hexagonal close-packed Rh by SCAN (remark: without LO-TO splitting) -> top zone-centre optical mode 241 1/cm
rhombohedral GeSe (R3m) by r²SCAN (remark: doubtful: it relaxed to a cell whose proportions differ from the given one's by over 8%) -> calculated VBM–CBM gap 0.51 eV [experimental value: GeSe (orthorhombic, Pnma): band gap 1.16 eV]
Sn3GeSi2N8 (Pm) by LDA -> calculated E_g (direct) 1.229 eV
TaC (tantalum carbide) (P3m1) by PBE -> ρ 11.36 g/cm^3, average nearest-neighbor distance ⟨d_NN⟩ 2.086 Å, unit-cell parameter a 3.426 Å, c-axis lattice parameter 27.73 Å, avg. NN distance at the Ta site (4 neighbors) 2.092 Å [experimental value: TaC (NaCl type, Fm-3m): density 14.49 g/cm³]
α-quartz SiO2 (P3221) by PBE+D3(BJ) (remark: doubtful: it includes the strain energy of another functional's geometry) -> relative total energy (C2221 phase taken as zero) -49.69 meV per atom
BaZnOS (Cmcm) by r²SCAN+D3(BJ)-ATM -> mean atomic volume 19.3 Å³ per atom [experimental value: volume 19.47 Å³/atom (240 K, diffraction)]
MnTiP2 (manganese titanium phosphide) (P-3m1) by PET-OMat-S (machine-learned potential) -> mean atomic volume 14.5 Å³ per atom
cinnabar-phase CdTe by PBE -> B_0 39 GPa [experimental value: CdTe (cubic ZnS type, F-43m): bulk modulus 42 GPa (mean cation polyhedral modulus, equals crystal's by symmetry)]
ScGaO3 (scandium gallium oxide) (P6_3/mmc), +1.2% biaxial strain parallel to (11-20) by LDA -> E(ε) − E(0) 3.000 meV per atom, average of the two in-plane principal stresses (tension taken as positive) 3.711 GPa
ScTaPd2Sn2 (R3m) by BLYP -> mean atomic volume 22.0 Å³ per atom
Li3Pb intermetallic (Fm-3m), constrained to the Li3Ge lattice by revPBE+D3(BJ) -> single-crystal elastic constant C44 55.58 GPa, isotropic Poisson ratio (VRH) 0.289, polycrystalline longitudinal sound velocity 4.093 km/s, polycrystalline shear wave velocity 2.230 km/s, Debye temperature from elastic wave velocities 313.2 K
TiIrCo2 intermetallic (P4/mmm) by MACE-MPA-0 (machine-learned potential) -> lowest q = 0 optical phonon frequency ν_opt (minus sign if imaginary) 144.9 1/cm